- cubic AgSn2 (Fm-3m), -1.6% isotropic strain within the (111) plane: r2SCAN cell parameter a 6.775 Å, mass density 7.394 g/cc, nearest-neighbor distance averaged over all atoms 2.923 Å, shortest center-to-vertex distance in the Sn coordination polyhedron 2.923 Å, maximum first-shell Sn–neighbour separation r_max 2.942 Å, strain component in the direction normal to (111) 4.815 %
- orthorhombic RbC2N2I3 (Pmmn): PBEsol cell parameter a 6.941 Å, b lattice parameter 15.91 Å, unit-cell edge length c 4.388 Å, mass density 3.551 g/cc, nearest-neighbor distance averaged over all atoms 1.864 Å
- orthorhombic HfWO4 (Cmmm): r2SCAN cell parameter a 6.767 Å, b lattice parameter 6.928 Å, unit-cell edge length c 3.058 Å, mass density 9.875 g/cc, nearest-neighbor distance averaged over all atoms 2.027 Å
- orthorhombic PtAu5 (Cmmm), -2.4% isotropic strain within the (100) plane: r2SCAN cell parameter a 4.326 Å, b lattice parameter 11.79 Å, unit-cell edge length c 3.976 Å, mass density 19.33 g/cc, nearest-neighbor distance averaged over all atoms 2.785 Å, shortest center-to-vertex distance in the Au coordination polyhedron 2.779 Å
- tetragonal LaRu2Ga2 (I4/mmm): r2SCAN cell parameter a 4.464 Å, unit-cell edge length c 9.445 Å, mass density 8.478 g/cc, nearest-neighbor distance averaged over all atoms 2.623 Å
- monoclinic H2HgF4 (C2/m), under 3 GPa: HSE06+D3 cell parameter a 9.554 Å, mass density 6.213 g/cc
- tetragonal EuNiGe3 (I4mm): PBEsol cell parameter a 4.286 Å, unit-cell edge length c 9.723 Å, mass density 7.966 g/cc, nearest-neighbor distance averaged over all atoms 2.480 Å [experiment: a = 4.338, c = 9.895 Å (powder X-ray diffraction)]
- Mg2PdAl (P63/mmc): r2SCAN cell parameter a 4.387 Å, unit-cell edge length c 8.642 Å, mass density 4.196 g/cc, nearest-neighbor distance averaged over all atoms 2.699 Å
- hexagonal Na3Sr3AsSb2 (P-62m): HSE06 cell parameter a 8.140 Å, unit-cell edge length c 4.776 Å, mass density 3.940 g/cc, nearest-neighbor distance averaged over all atoms 3.159 Å, average distance from Sr to its 11 nearest neighbors 3.593 Å
- monoclinic NbMoSi4 (C2/m), under 6 GPa: r2SCAN cell parameter a 8.561 Å, b lattice parameter 3.194 Å, unit-cell edge length c 6.431 Å, mass density 6.133 g/cc, nearest-neighbor distance averaged over all atoms 2.606 Å, shortest center-to-vertex distance in the Nb coordination polyhedron 2.644 Å
- GaPSSe3 (P1), +0.5% biaxial strain in the (001) plane: r2SCAN cell parameter a 5.797 Å, b lattice parameter 5.891 Å, unit-cell edge length c 6.106 Å, mass density 3.941 g/cc, nearest-neighbor distance averaged over all atoms 2.181 Å, shortest center-to-vertex distance in the Se coordination polyhedron 2.215 Å
- tetragonal ordered PdIn0.5Al0.5 (P4/mmm): r2SCAN cell parameter a 3.070 Å, unit-cell edge length c 6.722 Å, mass density 9.297 g/cc, nearest-neighbor distance averaged over all atoms 2.684 Å, minimum Pd–neighbor distance d_min 2.617 Å
- rhombohedral RbZn2BO3Cl2 (R32): r2SCAN cell parameter a 4.972 Å, unit-cell edge length c 27.38 Å, mass density 2.940 g/cc, nearest-neighbor distance averaged over all atoms 1.910 Å, shortest center-to-vertex distance in the O coordination polyhedron 1.374 Å, maximum first-shell O–neighbour separation r_max 1.374 Å [experiment: a = 4.961, c = 27.221 Å (single crystal, 293 K, single-crystal X-ray diffraction)]
- orthorhombic Ta3TiCo2 (Fmm2): r2SCAN cell parameter a 4.992 Å, b lattice parameter 8.484 Å, unit-cell edge length c 8.544 Å, mass density 13.01 g/cc, nearest-neighbor distance averaged over all atoms 2.548 Å, average distance from Ti to its 15 nearest neighbors 2.954 Å
- triclinic SbI3Br2Cl6 (P-1), under 4.5 GPa: r2SCAN+D3(BJ) cell parameter a 6.678 Å, b lattice parameter 6.599 Å, unit-cell edge length c 7.375 Å, mass density 4.583 g/cc, nearest-neighbor distance averaged over all atoms 2.455 Å, shortest center-to-vertex distance in the Br coordination polyhedron 2.484 Å
- MgZrSe2 (P63/mmc): r2SCAN cell parameter a 3.737 Å, unit-cell edge length c 13.38 Å, mass density 5.611 g/cc, nearest-neighbor distance averaged over all atoms 2.711 Å
- orthorhombic ordered RbCuS0.5Se0.5 (Amm2): r2SCAN cell parameter a 5.004 Å, b lattice parameter 5.105 Å, unit-cell edge length c 14.81 Å, mass density 3.592 g/cc, nearest-neighbor distance averaged over all atoms 2.587 Å
- tetragonal TaPO5 (P4/nmm): r2SCAN cell parameter a 6.453 Å, unit-cell edge length c 3.997 Å, mass density 5.825 g/cc, nearest-neighbor distance averaged over all atoms 1.609 Å, average distance from P to its 4 nearest neighbors 1.527 Å
- Ca2In3GaTe8 (Pm): HSE06 cell parameter a 6.738 Å, b lattice parameter 11.59 Å, unit-cell edge length c 6.817 Å, mass density 5.300 g/cc, nearest-neighbor distance averaged over all atoms 2.816 Å, lattice angle β of the conventional cell 116.9 deg
- rhombohedral KScTe2 (R3m): r2SCAN cell parameter a 4.288 Å, unit-cell edge length c 24.71 Å, mass density 4.296 g/cc, nearest-neighbor distance averaged over all atoms 3.094 Å, average distance from K to its 6 nearest neighbors 3.511 Å
- trigonal YAlN2 (P3m1), uniaxial [1-100] strain of -3%: r2SCAN cell parameter a 3.395 Å, unit-cell edge length c 5.535 Å, mass density 4.243 g/cc, nearest-neighbor distance averaged over all atoms 1.963 Å, shortest center-to-vertex distance in the Al coordination polyhedron 1.852 Å, maximum first-shell Al–neighbour separation r_max 2.065 Å
- TiNbCN (Pmm2): r2SCAN cell parameter a 2.786 Å, b lattice parameter 2.990 Å, unit-cell edge length c 5.171 Å, mass density 6.431 g/cc, nearest-neighbor distance averaged over all atoms 2.206 Å
- Zn3S2Te (Imm2): r2SCAN cell parameter a 3.990 Å, b lattice parameter 11.96 Å, unit-cell edge length c 5.604 Å, mass density 4.817 g/cc, nearest-neighbor distance averaged over all atoms 2.384 Å
- rhombohedral Bi3InS6 (R3m), +3% isotropic strain within the (0001) plane: r2SCAN+D3(BJ) cell parameter a 4.076 Å, unit-cell edge length c 53.86 Å, mass density 6.005 g/cc, nearest-neighbor distance averaged over all atoms 2.744 Å, shortest center-to-vertex distance in the Bi coordination polyhedron 2.728 Å, maximum first-shell Bi–neighbour separation r_max 2.990 Å